Computed values

With r2SCAN, we obtain for Co3Ir8Ge4 (P4/mmm, No. 123) (remark: the magnetic order is undecided) a largest site-resolved magnetic moment of 1.97 μ_B, a magnetic polarization J of 0.42 T, a magnitude of the spin polarization at the Fermi level of 61 % and an energy of the lowest non-ferromagnetic order relative to the ferromagnetic state of 0.0 meV per magnetic atom.
Calculations on cubic perovskite SrSiO3 with G0W0 from r2SCAN yield a theoretical smallest vertical QP gap minus fundamental QP gap (G₀W₀ without e–h interaction) of 0.74 eV.
With r2SCAN, we obtain for xenotime YPO4 (I41/amd, No. 141) a modulus of rigidity (G) of 65 GPa and a Young's modulus of 171 GPa.
With an optimally tuned hybrid (PBE-based), we obtain for Ba4B11O20F (Cmc21) a tuned short-range exact-exchange mixing parameter of 35.3 % and a ⟨r²⟩ − ⟨r⟩² of the Wannier function used for tuning of 1.00 Å².
With r2SCAN+rVV10, we obtain for HfTe (P4/nmm) a ρ of 10.27 g cm⁻³, a cohesive energy of the solid of 5.40 eV/atom and an electronic density of states at the Fermi level N(E_F) of 0.555 per eV per atom.
With r2SCAN+U, we obtain for the (110) surface of AlWO5 (C2/c) (on: anion) an adsorption energy of atomic hydrogen on a surface anion of -3.02 eV.
Calculations on La2Ni3PdSb4 (P-4m2) with r2SCAN yield a ρ of 8.33 g cm⁻³, an energy above the lowest-energy combination of other phases of 11 meV/atom, a cohesive energy of the solid of 4.41 eV/atom and an electronic density of states at the Fermi level N(E_F) of 0.39 per eV per atom.
With r2SCAN, we obtain for Co4Ga (P-1, No. 2) (remark: 35% if the elements aren't told apart) a Wulff area fraction of the main facet family of 18 %.
Calculations on MgBe4Se2S3 (Imm2, No. 44) with a search for surface states (r2SCAN+rVV10) (remark: may differ on a face or cut of like energy) yield a semilocal-DFT surface bandgap of 2.97 eV.
Calculations on ordered Ga0.5Al0.5N (Pna21, No. 33) with HSE06 yield a theoretical electronic band gap of 4.4 eV.
With r2SCAN+U+rVV10, we obtain for the (001) surface of BiCuO2 (P21/m, No. 11) a specific surface energy of 0.3 J/m².
With r2SCAN, we obtain for MgAl2SnAs4 (I-4) a magnetic moment of 0.0 μB per atom.
Calculations on Hf4Ta4Si9P3S4 (P4mm, No. 99) with r2SCAN yield a modulus of rigidity (G) of 97 GPa and a Young's modulus of 239 GPa.
Calculations on Mg2MnN2 (I4/mmm, No. 139) with r2SCAN+rVV10 yield a largest site-resolved magnetic moment of 3.20 μ_B, a magnetic polarization J of 0.00 T and an energy of the lowest non-ferromagnetic order relative to the ferromagnetic state of -81 meV per magnetic atom.
Calculations on the (331) surface of Co7NiSi16 (Fm-3m, No. 225) (non-spin-polarized) with r2SCAN yield a specific surface energy of 1.9 J/m².
Calculations on eta-AlF3 with r2SCAN yield a bulk modulus B of 83 GPa. As measured, AlF3 (R-3c) has a bulk modulus of 53.06 GPa (powder, 295 K, diamond-anvil X-ray diffraction).
With r2SCAN, we obtain for Lu7AgGe4O20 (P1, No. 1) a magnetic moment of 0.0 μB per atom.
Calculations on Fe2AsSe3 (P21/c, No. 14) with r2SCAN yield a bulk modulus B of 121 GPa.
Calculations on Fe2TaGa (Fm-3m) with r2SCAN yield a modulus of rigidity (G) of 99 GPa and a Young's modulus of 246 GPa.
Calculations on the (311) surface of NiSi2 (Fm-3m, No. 225) (non-spin-polarized) with r2SCAN yield a work function φ of 5.0 eV. As measured, NiSi2 (Fm-3m) has a work function of 5.03 eV.
Calculations on Ba6Mo5O20(AsO4) (P-1, No. 2) with r2SCAN (remark: the magnetic order is undecided) yield a largest site-resolved magnetic moment of 0.45 μ_B.
With r2SCAN, we obtain for the (120) surface of LiBe2BO4 (Pmn21) a specific surface energy of 1.2 J/m².
With r2SCAN, we obtain for the (001) surface of Ta2C (Cmce, No. 64) a specific surface energy of 2.9 J/m².
With r2SCAN+rVV10, we obtain for the (100) surface of SrAg2GeS4 (Ama2) a specific surface energy of 0.6 J/m².
With r2SCAN, we obtain for Zr2Ir4ZnAl (I4/mmm, No. 139) a theoretical electronic band gap of 0.0 eV.
Calculations on RbCuSiS3 (C2/m, No. 12) with r2SCAN+rVV10 yield a magnetic moment of 0.0 μB per atom.
With r2SCAN, we obtain for HfNiGe (F-43m, No. 216) a magnetic moment of 0.0 μB per atom.
Calculations on TiNb4S4 (I4/m, No. 87) with r2SCAN yield a magnetic moment of 0.0 μB per atom.
With r2SCAN, we obtain for ordered Cs0.5Rb0.5Sc2Hf3N6 (P2/m, No. 10) a modulus of rigidity (G) of 108 GPa and a Young's modulus of 268 GPa.
With r2SCAN+rVV10, we obtain for the (0001) surface of TiSeS (P-3m1, No. 164) a work function φ of 5.6 eV.
Calculations on ordered Li3Sb0.5As0.5 (I41/amd, No. 141) with HSE06 yield an atomic volume of 16 Å³/atom.
Calculations on Ni2MnAl (Fm-3m, No. 225) with r2SCAN yield an atomic volume of 12 Å³/atom.